DFT results

## MgHf$_2$O$_5$ (010) (space group Cmcm), 10.4 Å thick film
PW91 results
E$_{vac}$ − E$_{CBM}$: 3.7 eV

## CdI2-type MgCl$_2$, 2D form, 1-layer slab
rVV10 results
enthalpy of formation: -2.0 eV atom⁻¹

## CdZnCl4, sheet
HSE03 results
E$_{vac}$ − E$_{CBM}$: 3.5 eV

## GaAl$_2$As$_2$P (010) (space group Cm), 6.0 Å thick film
HSE06@PBE results
calculated energy gap: 1.0 eV

## Ag$_6$InSn (space group P4/mmm), neutral Ag vacancy (next to 8 Ag and 4 In), 32-atom cell, μ$_i$ = μ$_i$(pure element)
GGA-PBE results
E$_{form}$: 0.6 eV

## Li$_2$CdPd (space group Fm$\bar{3}$m), Sb on the Pd site, 1-in-8 replacement
revPBE results
electronic density of states near the Fermi level (within about 0.4 eV): 0.281 states/eV per atom

## AgInTe2 (space group I-42d)
WC results
c$_{44}$: 19.34 GPa
Poisson's ratio (Hill): 0.363
longitudinal sound velocity v$_l$ (polycrystalline): 3.235 km/s
polycrystalline transverse sound velocity: 1.499 km/s
Debye temperature (elastic): 155.6 K
lab value: longitudinal speed of sound 3.159 km/s (diamond-like, ceramic, ultrasonic resonance interference), transverse speed of sound 1.5 km/s (at room temperature, by ultrasonic pulse-echo, on a polycrystal), Debye temperature 155.9 K (extrapolated to 0 K)

## AuIn2Sn2 (space group Aea2)
GGA-PBE results
electronic density of states near the Fermi level (within about 0.4 eV): 0.406 states/eV per atom

## ordered Ge$_{2.5}$Si$_{0.5}$C (space group P3m1), Ga on the Ge site (next to 3 Ge and 1 Si), 1-in-20 replacement
GGA-PBEsol results
length of lattice vector a: 3.561 Å
c lattice constant: 12.13 Å
doped-site bond distance d$_{avg}$, averaged over the 4 nearest neighbours: 2.350 Å
volumetric strain based on volume per atom: -0.422 %

## In$_3$P$_2$As (100) (space group I4/mmm), 7.8 Å thick film
GGA-PBEsol results
remark: doubtful
electronic density of states near the Fermi level (within about 0.2 eV): 0.390 states/eV per atom

## ordered Cd$_{0.5}$Zn$_{0.5}$Te (11$\bar{2}$0) (space group P3m1), 4.5 Å thick film
GGA-PBE results
valence band maximum below the vacuum level: 5.6 eV

## Sc$_3$In$_2$GaN$_6$ (010) (space group C2/m), 9.6 Å thick film
r²SCAN results
surface formation energy: 2.1 J m⁻²

## ordered Hf$_{0.5}$Zr$_{0.5}$O$_2$ (010) (space group P2$_1$/m), 5.4 Å thick film
GGA-PBEsol results
surface formation energy: 1.7 J m⁻²

## rhombohedral LaCrO₃, Ga substitutional on Cr (Ga_Cr), 1 in 8
DFT-LDA results
remark: doubtful: it includes the strain energy of another functional's geometry
substitutional energy: 0.8 eV

## PtCu$_4$ (10$\bar{1}$1) (space group R$\bar{3}$m), 9.1 Å thick film
r²SCAN results
remark: doubtful: it includes the strain energy of another functional's geometry
surface formation energy: 1.8 J m⁻²

## NiCu (11$\bar{2}$0) (space group P$\bar{6}$m2), 6.2 Å thick film
r²SCAN results
remark: doubtful
WF: 4.5 eV

## MgTe (10$\bar{1}$0) (space group P6$_4$22), 10.3 Å thick film
r²SCAN results
average nearest-neighbor distance ⟨d$_{NN}$⟩: 2.747 Å
z$_{max}$ − z$_{min}$ of the slab's atomic positions: 7.910 Å
minimum nearest-neighbour distance: 2.699 Å

## SrCo$_2$As$_2$ (101) (space group I4/mmm), 7.4 Å thick film
DFT-LDA results
magnetic moment per atom: 0.0 μ_B/atom

## PbGe$_7$ (space group P3m1)
GGA-PBEsol results
length of lattice vector a: 4.106 Å
c lattice constant: 13.64 Å

## ordered Ga$_{0.5}$Al$_{0.5}$N (space group P3m1), neutral Al-on-Ga antisite, -2% biaxial strain in the (0001) plane, 36-atom supercell
GGA-PBEsol results
mean outward displacement of first-shell atoms from the defect site: -0.046 Å
largest displacement of a host atom: 0.054 Å

## HfTe$_2$ (space group P$\bar{3}$m1)
PBE+D3(BJ) results
electronic density of states near the Fermi level (within about 0.4 eV): 0.284 states/eV per atom

## CoAu$_3$ (space group Pm$\bar{3}$m)
EAM (force field) results
remark: not the ground state
ΔE$_{mix}$ vs. Fm$\bar{3}$m Au and Fm$\bar{3}$m Co: -19.95 meV per atom

## CsBa2PI2 (space group P-6m2), Te substituting for I, 1 in 8
SevenNet-l3i5 (machine-learned potential) results
substitutional energy: 0.9 eV

## InGaSSe (space group R3m), 2D form, 1-layer slab
PBE+D3 results
cleavage energy: 0.3 J m⁻²